DFT results

* orthorhombic dithallium trisulfide (Cmc21): G₀W₀@r2SCAN lowest direct r2SCAN+G0W0 bandgap 1.53 eV, Eg,dir − Eg (G0W0 on r2SCAN) 0.02 eV
* Tl3HoS3 (P21/m): G₀W₀@r2SCAN (remark: 4f levels left out) lowest direct r2SCAN+G0W0 bandgap 2.70 eV, Eg,dir − Eg (G0W0 on r2SCAN) 0.75 eV
* monoclinic Bi2(SeO3)2(SeO4) (C2/c): G₀W₀@r2SCAN lowest direct r2SCAN+G0W0 bandgap 6.10 eV, Eg,dir − Eg (G0W0 on r2SCAN) 0.09 eV
* AgZn3GaS5 (P1): G₀W₀@r2SCAN lowest direct r2SCAN+G0W0 bandgap 3.10 eV, Eg,dir − Eg (G0W0 on r2SCAN) 0.00 eV
* triclinic In2SiS3 (P-1): G₀W₀@r2SCAN lowest direct r2SCAN+G0W0 bandgap 2.96 eV, Eg,dir − Eg (G0W0 on r2SCAN) 0.18 eV
* rhombohedral Mg4HgSe5 (R3m): G₀W₀@r2SCAN lowest direct r2SCAN+G0W0 bandgap 2.02 eV, Eg,dir − Eg (G0W0 on r2SCAN) 0.00 eV
* orthorhombic magnesium germanium nitride (Pna21), start: r²SCAN: G₀W₀@r2SCAN lowest direct r2SCAN+G0W0 bandgap 4.64 eV, Eg,dir − Eg (G0W0 on r2SCAN) 0.00 eV; vs measured: MgGeN2 (Pna21): band gap = 4.28 eV (film, optical transmittance)
* K2Sr3I8 (C2/m): G₀W₀@r2SCAN lowest direct r2SCAN+G0W0 bandgap 6.73 eV, Eg,dir − Eg (G0W0 on r2SCAN) 0.04 eV
* monoclinic diindium trisulfide (Cc): G₀W₀@r2SCAN lowest direct r2SCAN+G0W0 bandgap 2.53 eV, Eg,dir − Eg (G0W0 on r2SCAN) 0.00 eV; vs measured: In2S3 (β, tetragonal, spinel type, I41/amd): smallest direct gap = 2.03 eV
* Ca4HgO5 (C2/m): G₀W₀@r2SCAN lowest direct r2SCAN+G0W0 bandgap 3.67 eV, Eg,dir − Eg (G0W0 on r2SCAN) 0.38 eV
* trigonal InSiTe3 (P-31m), start: r²SCAN: G₀W₀@r2SCAN lowest direct r2SCAN+G0W0 bandgap 1.19 eV, Eg,dir − Eg (G0W0 on r2SCAN) 0.33 eV
* pyrochlore-type scandium pyrosilicate: G₀W₀@r2SCAN lowest direct r2SCAN+G0W0 bandgap 6.87 eV, Eg,dir − Eg (G0W0 on r2SCAN) 0.10 eV
* triclinic Li3MoO4 (P-1), start: r²SCAN: G₀W₀@r2SCAN lowest direct r2SCAN+G0W0 bandgap 2.52 eV, Eg,dir − Eg (G0W0 on r2SCAN) 0.13 eV
* monoclinic LiSi2P3 (Cc), start: r²SCAN: G₀W₀@r2SCAN lowest direct r2SCAN+G0W0 bandgap 1.73 eV, Eg,dir − Eg (G0W0 on r2SCAN) 0.06 eV
* tetragonal AgMg2AlTe4 (I-42m): G₀W₀@r2SCAN lowest direct r2SCAN+G0W0 bandgap 3.18 eV, Eg,dir − Eg (G0W0 on r2SCAN) 0.00 eV
* rhombohedral Mg4CdSe5 (R3m): G₀W₀@r2SCAN lowest direct r2SCAN+G0W0 bandgap 3.21 eV, Eg,dir − Eg (G0W0 on r2SCAN) 0.00 eV
* monoclinic Hg2ZnTe3 (Cc): G₀W₀@r2SCAN lowest direct r2SCAN+G0W0 bandgap 0.57 eV, Eg,dir − Eg (G0W0 on r2SCAN) 0.00 eV
* tetragonal AgInSiSe4 (I-4): G₀W₀@r2SCAN lowest direct r2SCAN+G0W0 bandgap 2.75 eV, Eg,dir − Eg (G0W0 on r2SCAN) 0.21 eV